DFT results

Ag$_{3}$PSe$_{4}$ [#215] by HSE06 hybrid DFT -> V/N 25.6 Å3/atom
lithium orthotantalate (Li$_{3}$TaO$_{4}$) [#31] by DD-r2SCANH -> calculated electronic band gap 8.64 eV [observed: Li3TaO4 (alloy, Fm-3m): band gap = 4.65 eV]
Li2HPS4 [P1] by r2SCANh -> calculated lowest direct band-gap energy E$_{dir}$ 3.681 eV
Al$_{2}$Cd$_{2}$Se$_{3}$Te$_{2}$ [#164], +3% biaxial strain parallel to (0001) by rMS-RPBEl -> calculated lowest direct band-gap energy E$_{dir}$ 1.318 eV
Al$_{5}$NiRh$_{4}$ [#123] by PET-OMat-S (machine-learned potential) -> compression modulus 182 GPa
Ti$_{2}$Se$_{3}$Te [#187] by r2SCAN+rVV10 -> a-axis length 3.551 Å, c 26.03 Å, ρ 5.379 g/cm3, mean nearest-neighbor separation 2.629 Å
NiPdBa$_{2}$Sb$_{2}$ [#187] by PBEsol+DMFT -> largest lasting magnetic moment of any d shell in the paramagnetic regime 0.506 μB, max. instantaneous d moment 0.992 μB, mass enhancement m*/m 2.376
YbKBr$_{3}$ [#221], +0.75% biaxial strain parallel to (111) by r2SCAN meta-GGA (remark: 4f levels left out) -> calculated electronic band gap 4.63 eV
AlTa$_{2}$HfC$_{4}$ [#1], P1 atomic arrangement with 58% mixed pairs by r2SCAN meta-GGA -> V/N 11.1 Å3/atom
AlNi$_{2}$Mn [#123] by DFT (PBEsol) -> lowest optical-branch frequency at the BZ center (negative for an imaginary mode) 196.8 cm⁻¹
double perovskite BYNO, uniaxially strained by +0.5% along [111] by DFT-LDA (remark: doubtful) -> reciprocal of the direction-averaged inverse hole effective mass 1.375 mₑ
NbLi$_{3}$S$_{2}$Se$_{2}$ [#9] by PBE0 (remark: doubtful: a label or description may not fit the structure that was computed) -> calculated electronic band gap 4.12 eV
GaCu$_{3}$Ti$_{2}$ [#65] by DFT (PBEsol) -> longitudinal wave velocity of the polycrystalline aggregate 5.114 km/s, polycrystalline transverse sound velocity 2.348 km/s, θ$_{D}$^el 329.8 K
Al$_{5}$Cu$_{3}$Pt$_{2}$ [#123], +3.6% uniaxial deformation along [110], cell otherwise fixed by HSE06 hybrid DFT -> D(E) averaged from about 0.2 eV below to about 0.2 eV above E$_{F}$ 0.211 states/eV per atom
CrMo$_{5}$ [#12] by r2SCAN meta-GGA -> shortest center-to-vertex distance in the Cr coordination polyhedron 2.659 Å, longest Cr–X distance (X = first-shell neighbor) 2.670 Å
C9H11NO3 [P1] by HSE06+D3 -> calculated lowest direct band-gap energy E$_{dir}$ 4.724 eV
InAlN2 [P3m1] by GW (G0W0 from HSE06) -> calculated lowest direct band-gap energy E$_{dir}$ 2.546 eV [observed: Al0.5In0.5N (alloy, wurtzite, P63mc): optical gap = 2.56 eV (film, sputtered on sapphire, degenerate n-type 10^20-10^21 cm-3, Burstein-Moss shifted)]
CoV [#221], +3% uniaxial deformation along [111], cell otherwise fixed by r2SCAN meta-GGA -> net magnetization 0.99 Bohr magnetons per atom
CdLaCa [#107] by DFT (PBEsol) -> D(E) averaged from about 0.2 eV below to about 0.2 eV above E$_{F}$ 0.951 states/eV per atom, Fermi-surface average of v$_{F}$ 2.968 10⁵ m/s, Hill shear modulus 16.55 GPa, modulus of elasticity (Hill average) 42.03 GPa, single-crystal elastic constant C11 44.76 GPa, single-crystal elastic constant C12 14.86 GPa
Ga$_{2}$B$_{4}$N$_{5}$P [#156] by SCAN (remark: doubtful) -> D(E) averaged from about 0.4 eV below to about 0.4 eV above E$_{F}$ 0.211 states/eV per atom
Fe$_{2}$Mo$_{3}$ [#123] by DFT-LDA -> net magnetization 0.67 Bohr magnetons per atom
Al$_{3}$NiNb$_{2}$ [#194] by r2SCAN meta-GGA -> D(E) averaged from about 0.4 eV below to about 0.4 eV above E$_{F}$ 0.459 states/eV per atom
hafnium tetrachloride (HfCl$_{4}$) [#13], -2% biaxial strain parallel to (001) by rev-vdW-DF2 -> longest Cl–X distance (X = first-shell neighbor) 2.647 Å, perpendicular strain ε$_{⊥}$ along the (001) normal 1.108 %
In$_{2}$Ni$_{2}$Na [#12] by HSE06 hybrid DFT -> D(E) averaged from about 0.2 eV below to about 0.2 eV above E$_{F}$ 0.398 states/eV per atom, Hill shear modulus 20.38 GPa, modulus of elasticity (Hill average) 54.51 GPa, Poisson's ratio (Voigt–Reuss–Hill average) 0.338, longitudinal wave velocity of the polycrystalline aggregate 3.672 km/s, polycrystalline transverse sound velocity 1.818 km/s
GaZr$_{4}$Si [#97] by DFT (PBEsol) -> formation enthalpy -0.68 eV atom⁻¹
ZnBa$_{2}$N$_{2}$ [#139] by rSCAN (remark: doubtful: it includes the strain energy of another functional's geometry) -> formation enthalpy -0.63 eV atom⁻¹
TlY$_{2}$CsS$_{4}$ [#187] by SG4 -> reciprocal of the direction-averaged inverse hole effective mass 0.680 mₑ, Hill shear modulus 26.83 GPa, modulus of elasticity (Hill average) 67.73 GPa, single-crystal elastic constant C11 82.21 GPa, single-crystal elastic constant C12 29.01 GPa
Pb$_{5}$S$_{2}$SeTe$_{2}$ [#107], +0.8% biaxial strain parallel to (110) by r2SCAN meta-GGA -> electron band mass 1.15 mₑ
PbB2Se4 [I422] by RPA@r2SCAN (remark: doubtful: it includes the strain energy of another functional's geometry) -> formation enthalpy -0.33 eV atom⁻¹
AlGa3Sn4O14 [P1] by TASK -> calculated lowest direct band-gap energy E$_{dir}$ 3.290 eV
RhPbRbF$_{6}$ [#216], in the unit cell of RbBaRhF$_{6}$ by r2SCAN meta-GGA -> calculated electronic band gap 2.37 eV
Al$_{2}$GaAs$_{3}$ [#156] by HSE06 hybrid DFT -> calculated electronic band gap 1.98 eV